SrPbZr2O6 [Pmm2] (-0.8% biaxial strain in the (010) plane) was studied in PBE, where its atomic volume equals 15 A^3/atom.

Within PET-OMat-S+D3(BJ) (machine-learned potential), BiSbSe$_2$I$_2$ [Pmn2$_1$] is found to have a lowest zone-center optical phonon frequency (negative if imaginary) of 24.91 cm-1.

Within r2SCAN, BaO$_2$ (barium peroxide) [Pnma] is found to have a lattice constant a of 8.601 Å, a cell length b of 5.367 Å, a lattice parameter c of 4.331 Å, a density ρ of 5.626 g/cm^3, an average nearest-neighbor distance of 1.813 Å and a min. O–1NN distance of 1.468 Å. In experiments on BaO2 (tetragonal, I4/mmm), the density is 5.43 g/cm³.

LuY [Pm$\bar{3}$m] was studied in PBEsol, where its near-Fermi-level density of states (DOS, window half-width ≈ 0.2 eV) equals 2.088 states/eV per atom, its mean magnitude of the group velocity on the Fermi surface equals 2.686 10⁵ m/s and its energy relative to the P$\bar{6}$m2 phase equals 119.5 meV/atom.

MoWS4 [P-6m2] was studied in rev-vdW-DF2, where its hole effective mass (harmonic mean over directions) equals 0.730 m0.

LaPb$_2$TaO$_6$ [R$\bar{3}$] (R$\bar{3}$ atomic arrangement with 64% mixed pairs) was studied in MACE-MPA-0 (machine-learned potential), where its total energy with respect to the R$\bar{3}$ configuration with 73% unlike-atom pairs equals 35.73 meV/atom.

Zn4SnSiO8 [F-43m] was studied in revTPSS, where its hole effective mass (harmonic mean over directions) equals 2.310 m0.

Within PBE+D3(BJ), SnGeS$_2$Te$_2$ [Pm] (pressurized to 6 GPa) is found to have a distance from S to its farthest first-shell neighbor of 2.563 Å and a volumetric change of -13.46 %.

Within PBE, AgCoAl [R3m] is found to have a density ρ of 7.379 g/cm^3, an average nearest-neighbor distance of 2.545 Å, a lattice constant a of 2.822 Å and an average Co-site bond length (12 nearest neighbors) of 2.710 Å.

Within PBE, ordered In$_{0.25}$Ga$_{0.75}$N [Pm] is found to have a lattice constant a of 5.384 Å, a cell length b of 3.301 Å, a lattice parameter c of 5.754 Å, a density ρ of 6.172 g/cm^3, an average nearest-neighbor distance of 1.986 Å and a β (conventional cell) of 90.09 °.

Within PBEsol, high-temperature V3O5 [C2/c] (-2% biaxial strain in the (001) plane) (remark: doubtful) is found to have a strain energy of 6.760 meV/atom.

Within GW (G₀W₀@PBE), C$_2$Si [P3m1] (ε$_{biax}$ = -3.6% in the (0001) plane, all other strains zero) is found to have a calculated energy gap of 1.8 eV.

monoclinic indium monoselenide (biaxially strained by +2.25% in the (010) plane) was studied in PBE+D3 (remark: doubtful: it relaxed to a cell whose proportions differ from the given one's by over 8%), where its strain energy equals 6.398 meV/atom and its average in-plane stress (tensile positive) equals 1.584 GPa.

AlB$_3$N$_4$ [Imm2] (pressurized to 1 GPa) was studied in GFN1-xTB (tight binding), where its atomic volume equals 11 A^3/atom.

Within rVV10, SiC (silicon carbide) [P$\bar{6}$m2] is found to have a near-Fermi-level density of states (DOS, window half-width ≈ 0.2 eV) of 0.089 states/eV per atom.

Within MACE-MPA-0 (machine-learned potential), CuGaO2 [R3m] (+1% uniaxial strain along [1-100]) is found to have an atomic volume of 13 A^3/atom. Measurements on unstrained CuGaO2 (R-3m) find a volume of 11.32 Å³/atom (diffraction).

Within MS2, RuMn$_3$O$_8$ [Pm] (remark: not the ground state) is found to have a near-Fermi-level density of states (DOS, window half-width ≈ 0.4 eV) of 0.173 states/eV per atom, a spin polarisation of the electronic states near the Fermi level of -1.56 % and a largest atomic spin magnetic moment of 2.709 Bohr magnetons.

Within PBEsol, Ba$_3$Al$_2$HfO$_8$ [Cm] is found to have an atomic volume of 13 A^3/atom.

Within PET-OMat-S (machine-learned potential), VHI [P6$_3$/mmc] is found to have a polycrystalline shear modulus in the Voigt-Reuss-Hill approximation of 9.29 GPa, an E$_{VRH}$ of 25.80 GPa, a c$_{11}$ of 59.54 GPa, a c$_{12}$ of 56.07 GPa, a c$_{13}$ of 2.69 GPa and a c$_{33}$ of 106.0 GPa.

Cd$_3$Se$_2$Te [Cmc2$_1$] (-2.4% [100] uniaxial strain) was studied in HSE06@PBE, where its calculated energy gap equals 1.4 eV.

La$_3$YO$_6$ [Pm] (ε$_{biax}$ = -1.5% in the (001) plane, all other strains zero) was studied in BLYP (remark: doubtful), where its hole effective mass (harmonic mean over directions) equals 2.610 m0.

Within r2SCAN, ordered In$_{0.5}$Al$_{0.5}$N [Cm] (biaxially strained by -1.2% in the (100) plane) is found to have a strain energy of 4.257 meV/atom and an average in-plane stress (tensile positive) of -4.289 GPa.

Within r2SCAN, an ultrathin sheet of NbSe$_2$ (niobium diselenide) (biaxially strained in plane by -0.5%) (remark: without LO-TO splitting) is found to have a highest Γ-point phonon frequency of 296 cm-1.

Within PBE+D3, β-silicon nitride (input structure in space group P63/m) (remark: doubtful: it includes the strain energy of another functional's geometry) is found to have an E$_f$ of -1.3 eV/atom. Measurements on Si3N4 (P63/m) find a formation enthalpy of -828 kJ/mol (powder, 298.15 K, fluorine combustion calorimetry).

ordered In$_{0.5}$Al$_{0.5}$Sb [R3m] was studied in SCAN, where its hole effective mass (harmonic mean over directions) equals 0.089 m0.

MgZnGe$_2$O$_6$ [R3] was studied in PBEsol, where its E$_f$ equals -1.9 eV/atom.

Within PBE, In$_2$GaAlAs$_4$ [Pmm2] (biaxially strained by +1.5% in the (100) plane) is found to have a calculated energy gap of 0.0 eV.

ZrTi3N4 [C2/m] (-1.5% uniaxial strain along [001]) was studied in WC, where its near-Fermi-level density of states (DOS, window half-width ≈ 0.2 eV) equals 0.404 states/eV per atom, its strain energy equals 2.712 meV/atom and its tension-positive uniaxial stress equals -5.835 GPa.

In$_2$Ga$_2$SSe$_3$ [P3m1] (pressurized to 1 GPa) was studied in GW (G₀W₀@PBE), where its calculated energy gap equals 1.4 eV.

Within PW91, Pb$_3$Zr$_2$TiO$_9$ [Pm] (remark: doubtful: it includes the strain energy of another functional's geometry) is found to have an E$_f$ of -2.5 eV/atom.

Fe2Co3PdNi2 [Pmm2] was studied in MACE-MPA-0 (machine-learned potential), where its atomic volume equals 12 A^3/atom.

TaSbO$_5$ [P1] (P1 atomic arrangement with 33% mixed pairs) was studied in PBEsol, where its atomic volume equals 14 A^3/atom.